CuGaPCl [R3m] (+4.5% uniaxial strain along [0001]) was studied in GGA-PBE, where its calculated bandgap energy equals 1.14 eV.
Within DFT-LDA, Hf$_2$N [P4$_2$/mnm] (on the lattice of Ti2N) is found to have a calculated bandgap energy of 0.00 eV.
Within HSE06@PBE, HfSi$_3$C$_4$ [P3m1] (at 10 GPa) is found to have a calculated bandgap energy of 1.76 eV.
Within rev-vdW-DF2, MoSeTe [P3m1] (+4.5% shear strain between [11-20] and [0001]) (remark: doubtful: the gap is so narrow that the bands may be crossed or inverted) is found to have a calculated bandgap energy of 0.14 eV.
Within B3PW91, ordered W$_{0.5}$Mo$_{0.5}$Se$_2$ [P-6m2] is found to have a calculated bandgap energy of 1.71 eV. Experiment gives W0.5Mo0.5Se2 (monolayer, P63/mmc) an optical gap of 1.65 eV (monolayer, 12 K, photoluminescence).
GaBN2 [P-6m2] was studied in rSCAN, where its calculated bandgap energy equals 1.74 eV.
Within GGA-PBE, Ag3Cu3Bi2 [Pmm2] is found to have a calculated bandgap energy of 0.00 eV.
monoclinic In$_2$Ge$_2$O$_7$ (+1% uniaxial strain along [001], other dimensions held) was studied in HSE06@PBE, where its calculated bandgap energy equals 3.68 eV. Measurements on unstrained In2Ge2O7 (C2/m) find a band gap of 4.43 eV.
InGaAl4N6 [Cm] was studied in HSE06 hybrid DFT, where its calculated bandgap energy equals 3.63 eV.
vacancy-ordered double perovskite K$_2$TiCl$_6$ was studied in GGA-PBEsol, where its calculated bandgap energy equals 2.04 eV.
CsLiTa$_2$O$_6$ [Pmm2] was studied in GGA-PBE, where its calculated bandgap energy equals 2.75 eV.
In$_3$Al$_3$As$_2$Sb$_4$ [Cm] (+0.75% uniaxial strain along [001]) was studied in GGA-PBE, where its calculated bandgap energy equals 0.00 eV.
Within GGA-PBEsol, Co3Ni3Cu2 [Pmm2] (+2% biaxial strain in the (100) plane, other dimensions held) is found to have a calculated bandgap energy of 0.00 eV.
Ta$_2$NbWMo$_2$ [Cmm2] (+1% biaxial strain in the (100) plane) was studied in GGA-PBEsol, where its calculated bandgap energy equals 0.00 eV.
BiSi$_2$NbO$_8$ [I-4m2] was studied in HSE06 hybrid DFT, where its calculated bandgap energy equals 2.11 eV.
Within HSE06@PBE, KH$_2$PO$_3$S [Cm] is found to have a calculated bandgap energy of 5.98 eV.
CoNiGe$_2$ [Pmc2$_1$] (+2% biaxial strain in the (100) plane, other dimensions held) was studied in GGA-PBE, where its calculated bandgap energy equals 0.00 eV.
TiNbCN [Cm] (+1.5% biaxial strain in the (001) plane, other dimensions held) was studied in GGA-PBEsol, where its calculated bandgap energy equals 0.00 eV.
Within HSE06@PBE, ordered ZnS$_{0.5}$Se$_{0.5}$ [P-4m2] is found to have a calculated bandgap energy of 2.51 eV.
MoTiS$_4$ [P-3m1] (+3% biaxial strain in the (0001) plane, other dimensions held) was studied in PBE+D3(BJ), where its calculated bandgap energy equals 0.00 eV.
ordered Sc$_{0.75}$In$_{0.25}$N [C2/m] (at 1.5 GPa) was studied in r2SCAN meta-GGA, where its calculated bandgap energy equals 1.37 eV.
NbP [I41md] (-0.75% biaxial strain in the (100) plane) was studied in GGA-PBE, where its calculated bandgap energy equals 0.00 eV. In experiments on unstrained NbP (non-centrosymmetric tetragonal, I41md), the band gap is 0 eV (metallic, no gap).
CaMgPt$_6$O$_8$ [Pm-3] (+3% biaxial strain in the (110) plane, other dimensions held) was studied in GGA-PBE, where its calculated bandgap energy equals 0.00 eV.
Within r²SCAN+rVV10, Ta$_2$V$_3$CN$_4$ [P3m1] is found to have a calculated bandgap energy of 0.00 eV.
Within GGA-PBEsol, In3AlP2As2 [Fmm2] (Amm2 order with 50% unlike pairs) is found to have a calculated bandgap energy of 0.59 eV.
LiBiZr2O6 [P4/mmm] was studied in revPBE, where its calculated bandgap energy equals 1.88 eV.
Within WC, cubic SrZrO3 [Pm-3m] is found to have a calculated bandgap energy of 3.30 eV.
Within GLLB-SC, Si$_3$GeSn$_2$ [Imm2] (+1% biaxial strain in the (001) plane) is found to have a calculated bandgap energy of 0.38 eV.
CaZnTi$_2$O$_6$ [P4/mmm] was studied in HSE06 hybrid DFT, where its calculated bandgap energy equals 2.33 eV.
wolframite-type ScNbO$_4$ [P2/c] (+2% biaxial strain in the (001) plane, other dimensions held) was studied in HSEsol, where its calculated bandgap energy equals 4.89 eV. Experimentally, unstrained ScNbO4 (monoclinic wolframite-type, P2/c) has a band gap of 4.8 eV (powder, UV-vis diffuse reflectance).
Within GW (G0W0@PBE), ordered Mg$_{0.5}$Zn$_{0.5}$O [P4/mmm] (+0.75% biaxial strain in the (001) plane) is found to have a calculated bandgap energy of 3.24 eV. In experiments on Mg0.5Zn0.5O (alloy), the band gap is 4.5 eV (film).
Hg$_3$ZnSe$_2$TeS [Pm] was studied in AM05, where its calculated bandgap energy equals 0.00 eV.